Q: What does SCAN+rVV10 give for CaC12 (P6/mmm)?
A: The density of states N(E) averaged over approximately EF ± 0.4 eV is 0.177 states/eV per atom.

Q: What does HISS+SOC give for Sb2SSeI2 (Pm)?
A: The calculated band gap is 1.3 eV.

Task: estimate the DFT (r2SCAN) result for the (110) surface of ZrIrPdAl (F-43m) (6.7 Å film).
Answer: density of states N(E) averaged over approximately EF ± 0.2 eV 0.536 states/eV per atom

Task: estimate the HSE06+D3(BJ) result for AsP3 (Cm) (remark: doubtful: it includes the strain energy of another functional's geometry).
Answer: formation energy per atom 0.1 eV/atom

Task: estimate the DFT-PBEsol result for the point defect W_{Sc} in ScNiZn4 (Pmma) (1-in-4 replacement).
Answer: density of states N(E) averaged over approximately EF ± 0.4 eV 0.443 states/eV per atom

Task: estimate the DFT-PBEsol result for Ir3Rh (I4/mmm).
Answer: density of states N(E) averaged over approximately EF ± 0.2 eV 0.990 states/eV per atom

Task: estimate the r2SCAN+D3(BJ) result for PdNb2Se3S3 (Cm).
Answer: ρ 5.585 g/cm3, average nearest-neighbor distance 2.443 Å, cell parameter a 12.25 Å, b 3.316 Å, c lattice constant 10.23 Å and cell angle beta (conventional cell) 116.5 degrees

Q: What does rVV10 give for a sheet of Ni2PTe2 (P63/mmc) (3 layers)?
A: The density of states N(E) averaged over approximately EF ± 0.2 eV is 0.622 states/eV per atom.

Task: estimate the DFT (r2SCAN) result for the point defect As_{Ge} in Sc4Ru7Ge6 (Im-3m) (1-in-12 replacement).
Answer: density of states N(E) averaged over approximately EF ± 0.4 eV 0.689 states/eV per atom

Task: estimate the DFT (r2SCAN) result for the (110) surface of Zr3PtN (Cmcm) (9.6 Å film).
Answer: density of states N(E) averaged over approximately EF ± 0.2 eV 0.660 states/eV per atom

Task: estimate the rev-vdW-DF2 result for the (11-20) surface of LaPt4CuGa2 (R-3m) (10.6 Å film).
Answer: density of states N(E) averaged over approximately EF ± 0.2 eV 0.429 states/eV per atom

Task: estimate the DFT-PBEsol result for the (11-20) Ti2CoAl surface (R3m) (slab thickness = 8.5 Å).
Answer: average nearest-neighbor distance 2.378 Å, height difference between the highest and lowest nuclei in the film 7.053 Å and min. internuclear distance 2.179 Å

Q: What does hybrid DFT (HSE06) give for the (11-20) Ge2HfTiO6 surface (R3m) (slab thickness = 5.6 Å)?
A: The γ_surf is 0.3 J/m2.

Task: estimate the hybrid DFT (HSE06) result for Si substituting for In in InAlBP3 (Pmn21) (1 in 4) (remark: doubtful: it includes the strain energy of another functional's geometry).
Answer: ΔE_sub 0.7 eV

Task: estimate the PET-OMAD-S (machine-learned potential) result for Zn2GeTe4 (C2).
Answer: V/N 29 A^3/atom

Task: estimate the hybrid DFT (HSE06) result for the (1 1 0) Zr2NbAu surface (P4/mmm) (slab thickness = 4.8 Å).
Answer: calculated band gap 0.0 eV

Q: What does DFT (r2SCAN) give for NiAl (nickel monoaluminide) (P-3m1)?
A: The density of states N(E) averaged over approximately EF ± 0.4 eV is 1.054 states/eV per atom.

Task: estimate the DD-RSH-CAM result for SnS2 (tin disulfide) (I41/amd).
Answer: calculated widest DOS gap near the Fermi level EF 2.293 eV and calculated occupied-unoccupied gap 2.293 eV
Experimentally, SnS2 (P-3m1) has a band gap of 2.28 eV (single crystal, XPS and inverse photoemission).

Q: What does PBEsol+DMFT give for the point defect O_{F} (next to 1 Au) in CuAuF5 (C2/c) (1-in-20 replacement)?
A: The largest lasting magnetic moment of any d shell in the paramagnetic regime is 0.975 μB and the highest instantaneous on-site magnetic moment of the d electrons is 1.010 μB.

Task: estimate the vdW-DF-cx result for Tl substituting for Al in MnAl12 (Im-3) (8.33% Tl).
Answer: density of states N(E) averaged over approximately EF ± 0.4 eV 0.325 states/eV per atom

Q: What does hybrid DFT (HSE06) give for the neutral point defect V_{La} in LaPdGaN (P4/nmm) (32-site supercell)?
A: The density of states N(E) averaged over approximately EF ± 0.4 eV is 0.242 states/eV per atom.

Task: estimate the DFT-PBEsol result for the (001) surface of Au2Ga5 (C2/c) (9.8 Å film).
Answer: calculated band gap 0.0 eV

Q: What does DFT (LDA) give for the (10-10) ScPd2AgGa2 surface (P-3m1) (slab thickness = 7.6 Å)?
A: The vacuum work function is 4.7 eV.

Q: What does hybrid DFT (HSE06) give for the (0 0 1) FePt2Ni6 surface (C2/m) (slab thickness = 14.4 Å) (remark: doubtful: it includes the strain energy of another functional's geometry)?
A: The γ_surf is 1.7 J/m2.